Simulation summary

| Crystal | Symmetry | System | measured | Method | Remark | Result |
|---|---|---|---|---|---|---|
| chalcopyrite copper aluminum disulfide | - | (110)-oriented surface, 7.4 Å thick layer | - | r2SCAN | - | surface energy σ 0.64 J/m^2 |
| LiAg | P4/mmm | - | - | PET-OMat-S (machine-learned potential) | doubtful: the cell and its end members may not have kept one structure | enthalpy of mixing ΔH_mix with respect to pure Fm-3m lithium and Fm-3m silver -229.6 meV atom⁻¹ |
| HfO4V | P21/c | (001)-oriented surface, 15.3 Å thick layer | - | r2SCAN | - | net magnetization 0.17 μ_B/atom |
| CNNbTa | R-3m | - | - | PET-OMAD-S (machine-learned potential) | - | K_0 293 GPa |
| GeO4Si | I-4 | neutral silicon vacancy defect, 30 atoms per supercell | - | HSE06@PBE | - | computed widest DOS gap near the Fermi level E_F 5.126 eV; computed HOMO-LUMO energy gap ΔE_HL 5.126 eV |
| CGe4Si5 | R3m | (11-20)-oriented surface, 5.6 Å thick layer | - | PBEsol | - | surface energy σ 0.83 J/m^2 |
| Hg2SSe | P-4m2 | - | - | PET-OMAD-S (machine-learned potential) | - | ΔE_mix vs. F-43m HgS and F-43m HgSe 4.548 meV atom⁻¹ |
| NaCl-type cadmium selenide | - | (001)-oriented surface, 17.0 Å thick layer | - | PBE+D3(BJ) | - | work function φ 4.96 eV |
| WMo | Cmmm | (010) surface, 11.1 Å film | - | LDA | - | N(E) within ~0.2 eV of E_F 0.738 states/eV per atom |
| CoIr3Si4 | Pm | - | - | PBE+rVV10L | - | N(E) within ~0.4 eV of E_F 0.384 states/eV per atom; ΔE_mix vs. Pnma IrSi and Pnma CoSi 7.077 meV atom⁻¹ |
| Mn | Fm-3m | (001) surface, 7.0 Å film | Mn (bcc): work function = 4.1 eV | PBE | doubtful | work function φ 4.66 eV |
| B3 aluminum antimonide | - | (110)-oriented surface, 17.4 Å thick layer | electron affinity = 3.65 eV (single crystal, (110) face, photoelectric threshold minus gap) | WC | - | electron affinity (EA) 4.27 eV |
| HfTiO4 (hafnium titanate) | C2/m | - | HfTiO4 (orthorhombic alpha-PbO2 type, disordered, Pbcn): formation enthalpy = -2034 kJ/mol, or -3.513 eV/atom (powder, 298 K, oxide-melt solution calorimetry with tabulated oxide enthalpies) | WC | doubtful: it includes the strain energy of another functional's geometry | formation energy from the elements -3.32 eV per atom |
| AlInN2 | Pmc21 | (010)-oriented surface, 17.4 Å thick layer | - | PBE | - | mean nearest-neighbor separation 1.961 Å; slab thickness between the outermost nuclei 15.23 Å; closest atom–atom distance 1.894 Å |
| AsIn2P | I-42d | (110)-oriented surface, 8.5 Å thick layer | - | PBEsol | - | mean nearest-neighbor separation 2.548 Å; slab thickness between the outermost nuclei 6.929 Å; closest atom–atom distance 2.514 Å |
| romarchite (tin monoxide) | - | nitrogen on the oxygen site, 1 out of 16 | - | LDA | doubtful: it includes the strain energy of another functional's geometry | substitution energy 3.26 eV |